DFT results

| Compound | Space group | Functional | Result | experiment |
|---|---|---|---|---|
| Sc7Pt2S2 | #44 | r2SCAN | mean Bader basin volume (Sc) 13.1 Å³; mean Bader basin volume (Pt) 36.3 Å³; mean Bader basin volume (S) 26.2 Å³ | - |
| RhAu2Zn | #123 | r2SCAN | states at the Fermi level 0.51 per eV per atom | - |
| Ca2MgZn16 | R3m | r2SCAN | states at the Fermi level 0.32 per eV per atom | - |
| Cu3Al2(SeO3)6 | #14 | r2SCAN+U | mean Bader basin volume (Cu) 10.3 Å³; mean Bader basin volume (Al) 3.3 Å³; mean Bader basin volume (Se) 14.6 Å³; mean Bader basin volume (O) 13.7 Å³ | - |
| Sr4N2BrCl | R-3m | r2SCAN | mean electron mass 0.56 electron masses | - |
| MgHgSn2As4 | #82 | r2SCAN+rVV10 | band centre from the valence band top (filled shells, As 4s) -10.67 eV; electrons per atom (filled shells, As 4p) 4.0; band centre from the valence band top (filled shells, As 4p) -2.48 eV | - |
| C28H20N6 | P-1 | r2SCAN+rVV10 | hole mass (at 8° from [01−1]) 2.4 m_e; hole mass (at 9° from a) 3.5 m_e; hole mass (at 20° from [1−1−1]) 47 m_e | - |
| Ag2Pb3Bi7Cu3S16 | P21/m | r2SCAN | volume 23.6 Å³ per atom | volume 23.32 Å³/atom (diffraction) |
| RbKPu2Cl8 | P2/m | r2SCAN+rVV10 | electron density of states mass 22 m_e; effective density of conduction states at 300 K 2.5e+21 per cm³; distance to the next conduction band of its spin 0.19 eV; hole density of states mass 30 m_e; effective density of valence states at 300 K 4e+21 per cm³; distance to the next valence band of its spin 0.10 eV | - |
| ZrTiMoPd | F-43m | r2SCAN | colour CIELAB (L*) 79; colour CIELAB (a*) 7; colour CIELAB (b*) -6; colour CIELAB (C*) 9 | - |
| ScMnRh6 | #123 | r2SCAN | states at the Fermi level 0.81 per eV per atom | - |
| Mg2Hf4Zr | #65 | r2SCAN | reflectance (450 nm) 58 %; reflectance (550 nm) 57 %; reflectance (633 nm) 63 %; reflectance (650 nm) 64 % | - |
| CsCuHgF6 | #74 | r2SCAN shifted to the HSE06 gap | refractive index at long wavelengths 1.72; electronic permittivity 2.94; refractive index at 589 nm 1.79; birefringence at long wavelengths 0.071; birefringence at 589 nm 0.105; onset of direct absorption at 1 per μm 3.06 eV | - |
| BiGa2OF7 | Imm2 | r2SCAN shifted to the HSE06 gap | refractive index at long wavelengths 1.61; electronic permittivity 2.58; refractive index at 589 nm 1.63; birefringence at long wavelengths 0.026; birefringence at 589 nm 0.030; Abbe number 44 | - |
| Ba7Pd2Ag2 | #44 | r2SCAN | states at the Fermi level per eV per atom of its element (Ba 5d) 0.87; states at the Fermi level per eV per atom of its element (Pd 4d) 0.086; states at the Fermi level per eV per atom of its element (Ag 4d) 0.028 | - |
| KSc(SeO4)2 | #12 | r2SCAN | hole mass (along b) 2.2 m_e; hole mass (at 18° from [10−1]) 2.8 m_e | - |